{"compound": "Ba2ZrRuO6", "space_group": "P4/mmm, #123", "method": "MACE-MPA-0 (machine-learned potential)", "ΔHf [eV per atom]": -2.6}
{"compound": "layered LiCoO2", "method": "PBEsol", "remark": "doubtful: it includes the strain energy of another functional's geometry", "ΔHf [eV per atom]": -1.5, "observed": "formation enthalpy -679.6 kJ/mol (powder, 300 K)"}
{"compound": "Ga2Al2Sb3As", "space_group": "P3m1", "method": "r2SCAN", "remark": "doubtful: it includes the strain energy of another functional's geometry", "ΔHf [eV per atom]": -0.3}
{"compound": "Cs2ScTlCl6", "space_group": "Fm-3m, #225", "method": "PET-OMat-S+D3(BJ) (machine-learned potential)", "ΔHf [eV per atom]": -2.2}
{"compound": "orthorhombic antiperovskite Ca3NAs", "method": "PBEsol", "ΔHf [eV per atom]": -1.2}
{"compound": "LiBe2PbGe", "space_group": "P4/nmm", "method": "PBEsol", "remark": "doubtful: it includes the strain energy of another functional's geometry", "ΔHf [eV per atom]": 0.2}
{"compound": "Os2P2NCl", "space_group": "Pc", "method": "LDA", "ΔHf [eV per atom]": -0.1}
{"compound": "Ti2Cu", "space_group": "I4/mmm, #139", "method": "PET-OMat-S (machine-learned potential)", "ΔHf [eV per atom]": -0.1, "observed": "formation enthalpy -24.6 kJ/mol (calorimetry)"}